Simulation summary

Compound  Symmetry  System  Theory  Remark  Result  expt.
fcc gold  -  +3% [001] uniaxial strain  EAM (force field)  -  volume per atom 17 Å³ per atom  unstrained Au (Fm-3m): volume = 16.88 Å³/atom (293 K, diffraction)
V2MoCu  No. 123  -  MACE-MPA-0 (machine-learned potential)  -  volume per atom 13 Å³ per atom  -
In4NSbPAs  Cm  -  SOGGA  -  lowest optical-branch frequency at the BZ center (negative for an imaginary mode) 34.43 cm⁻¹  -
SrSnF6  No. 148  -  HSE06  -  calculated band-gap energy 7.5 eV  -
Mg3Mn2HgSe6  No. 156  cell parameters taken from Mg3Mn2HgS6  mTASK  -  largest local spin magnetic moment μ_spin 4.591 μ_B  -
zincblende magnesium selenide  -  -  PET-OMAD-S (machine-learned potential)  -  Hill shear modulus 11.17 GPa; VRH-averaged elastic modulus E 30.89 GPa; elastic stiffness constant C11 52.17 GPa; elastic stiffness constant C12 40.16 GPa; elastic stiffness constant C44 16.90 GPa; maximum zone-centre phonon frequency ω_max of the modelled cell 301.8 cm⁻¹  -
Sc2PdGa3  No. 156  -  GGA-PBEsol  -  N(E) within ~0.2 eV of EF 0.643 states/eV per atom; Hill shear modulus 39.62 GPa; VRH-averaged elastic modulus E 103.5 GPa; elastic stiffness constant C11 174.2 GPa; elastic stiffness constant C12 88.43 GPa; elastic stiffness constant C13 74.67 GPa  -
Zn2InN  No. 166  -  r²SCAN  doubtful  ħω_p,c 3.369 eV; ρλ product along [001] 21.14 10⁻¹⁶ Ω m²  -
Ca2MoInN  P4/mmm  -  GGA-PBEsol  -  K0 80 GPa  -
B2Al2N3As  Cmm2  -  GGA-PBEsol  -  E_f -0.4 eV/atom  -
CdB2PbO6  No. 148  -  GGA-PBEsol  -  elastic stiffness constant C13 90.90 GPa; elastic stiffness constant C33 134.8 GPa; elastic stiffness constant C44 44.34 GPa; Poisson's ratio νH in the Hill approximation 0.328; longitudinal sound speed in the polycrystalline material 5.492 km/s; polycrystalline transverse sound velocity 2.778 km/s  -
B2 YAu  -  -  GGA-PBEsol  -  a-axis length 3.548 angstrom; ρ 10.63 g/cm³; mean NN distance 3.073 angstrom; average nearest-neighbor distance around Au (CN = 8) 3.073 angstrom  a = 3.559 Å (diffraction)
Ti2NbGe2Si4  C222  -  GGA-PBEsol  -  electron-phonon resistivity at 300 K 15 uOhm cm  -
RuCu3  P-6m2  -  GGA-PBEsol  -  K0 202 GPa  -
MoReS3Se  No. 156  -  HLE17  -  N(E) within ~0.2 eV of EF 0.658 states/eV per atom  -
TaWRu4Ir2  C2/m  -  LDA  -  N(E) within ~0.2 eV of EF 0.811 states/eV per atom  -